Simulation summary

chalcopyrite CuGaSe2 (I-42d), -1.2% biaxial strain in the (001) plane / MACE-MPA-0 (machine-learned potential) / energy relative to the unstrained cell 1.441 meV/atom / mean in-plane stress, positive in tension -0.854 GPa
3R-WS<sub>2</sub>, -4.5% (0001) biaxial strain, out-of-plane dimension fixed / PBE+D3(BJ) (remark: without LO-TO splitting) / top optical phonon 451 cm⁻¹ [experimental value: unstrained WS2 (P63/mmc): highest zone-centre phonon 438.3 cm⁻¹ (powder, 300 K, infrared reflectance)]
Ni<sub>2</sub>NBr (P-6m2) / GGA-PBE / energy of formation 0.55 eV per atom
trigonal Te (P3121), at 4 GPa / PBE+D3 / volume 30.5 Å³ per atom [experimental value: Te (P3221) at ambient pressure: volume 33.77 Å³/atom (diffraction)]
Mg2Zn2TeSe3 (Fmm2), +0.75% biaxial strain in the (001) plane / GGA-PBE / mean electron mass 0.14 electron masses
MoNbCN (Pm) / r²SCAN / density 8.376 g/cm³ / mean distance to the nearest neighbour 2.176 Å / lattice constant a 5.188 Å / lattice constant b 2.991 Å / lattice constant c 5.749 Å / β of the conventional cell 107.2 °
PbFCl-type ZrOS, [110] axis strained uniaxially by +3% / GGA-PBEsol / mean electron mass 0.41 electron masses
Cr<sub>3</sub>P (chromium phosphide) (I-4) / GGA-PBE (remark: doubtful) / lattice constant a 9.089 Å / lattice constant c 4.490 Å / density 6.696 g/cm³ / mean distance to the nearest neighbour 2.304 Å / shortest distance from Cr to its first shell of neighbours 2.295 Å / longest distance from Cr to its first shell of neighbours 2.923 Å [experimental value: a = 9.13, c = 4.56 Å (tetragonal), density 6.1 g/cm³ (tetragonal)]
Al4AsSb3 (I-42m), +2.4% biaxial strain in the (001) plane, other dimensions held / GGA-PBEsol (remark: without LO-TO splitting) / top optical phonon 328 cm⁻¹
BaFe<sub>2</sub>HfO<sub>6</sub> (barium iron hafnium oxide) (P4/mmm), in the BaAl<sub>2</sub>HfO<sub>6</sub> lattice / r2SCAN+rVV10 / density of states within about 0.2 eV of the Fermi level 0.367 states/eV per atom / spin polarisation near the Fermi level -40.10 % / largest spin moment on one atom 2.414 μB
InCu7O4 (C2/m) / MACE-MPA-0 (machine-learned potential) / bulk modulus 66 GPa
Mg<sub>6</sub>CdZnO<sub>8</sub> (magnesium cadmium zinc oxide) (C2/m), [100] axis strained uniaxially by +0.75% / MACE-MPA-0 (machine-learned potential) / energy relative to the unstrained cell 0.448 meV/atom / uniaxial stress, positive in tension 1.879 GPa
Ti<sub>5</sub>RuAlC<sub>3</sub> (titanium ruthenium aluminum carbide) (R3m), [0001] axis strained uniaxially by +1% / MACE-MPA-0 (machine-learned potential) / volume 12.8 Å³ per atom
Na4Br3Cl (Pm-3m), at 2 GPa / BLYP / mean electron mass 0.34 electron masses
Zr<sub>6</sub>NiTe<sub>2</sub> (zirconium nickel telluride) (P-62m), ε<sub>biax</sub> = +1.2% in the (0001) plane / GGA-PBEsol / lattice constant a 7.737 Å / lattice constant c 3.626 Å / density 7.609 g/cm³ / mean distance to the nearest neighbour 2.801 Å / shortest distance from Zr to its first shell of neighbours 2.594 Å / longest distance from Zr to its first shell of neighbours 3.284 Å
MnBN2 (P-6m2) / rVV10 / lowest optical phonon at the zone centre (negative if imaginary) -27.16 cm⁻¹